Calculated properties

6H-Ba3NdRu2O9
functional: DFT (r2SCAN)
remark: has imaginary modes; without LO-TO splitting
highest Γ-point phonon frequency: 793 cm^-1

Y2WO6 in P212121
functional: DFT (r2SCAN)
remark: without LO-TO splitting
highest Γ-point phonon frequency: 843 cm^-1

Cu6TaVSe8 in P-4m2
functional: DFT (r2SCAN)
remark: without LO-TO splitting
highest Γ-point phonon frequency: 353 cm^-1

PbP7 in P21/c
functional: DFT (r2SCAN)
remark: without LO-TO splitting
highest Γ-point phonon frequency: 488 cm^-1

silver ruthenium fluoride Ag2RuF6 in C2/m
functional: DFT (r2SCAN)
remark: has imaginary modes; without LO-TO splitting
highest Γ-point phonon frequency: 573 cm^-1

Na4Zr2Ge3O12 in R-3c
functional: DFT (r2SCAN)
remark: without LO-TO splitting
highest Γ-point phonon frequency: 929 cm^-1

intermetallic Ba4Al5 in P63/mmc
functional: DFT (r2SCAN)
remark: without LO-TO splitting
highest Γ-point phonon frequency: 288 cm^-1

SrAg2SiF8 in P2/m
functional: DFT (r2SCAN)
remark: without LO-TO splitting
highest Γ-point phonon frequency: 752 cm^-1

Ba3B6O11F2 in P21
functional: DFT (r2SCAN)
remark: without LO-TO splitting
highest Γ-point phonon frequency: 1408 cm^-1

barium iron sulfide Ba6Fe8S15 in I4/m
functional: DFT (r2SCAN)
remark: without LO-TO splitting
highest Γ-point phonon frequency: 387 cm^-1

lacunar spinel GeV4S8
functional: r2SCAN+U
remark: without LO-TO splitting
highest Γ-point phonon frequency: 415 cm^-1
measured: highest zone-centre phonon = 454.9 cm⁻¹ (cubic lacunar spinel, single crystal, 100 K, infrared reflectivity)

Sr3Ga3TaSi2O14 in P321
functional: DFT (r2SCAN)
remark: without LO-TO splitting
highest Γ-point phonon frequency: 999 cm^-1

CuN4H12I4 in C2/m
functional: r2SCAN+rVV10
remark: without LO-TO splitting
highest Γ-point phonon frequency: 3473 cm^-1

indium sulfide In2S in P31m
functional: r2SCAN+rVV10
remark: without LO-TO splitting
highest Γ-point phonon frequency: 193 cm^-1

Fe2(OH)3Cl in C2/m
functional: r2SCAN+U
remark: has imaginary modes; without LO-TO splitting
highest Γ-point phonon frequency: 3725 cm^-1

Na2CoGeO4 in Pc
functional: r2SCAN+U
remark: without LO-TO splitting
highest Γ-point phonon frequency: 771 cm^-1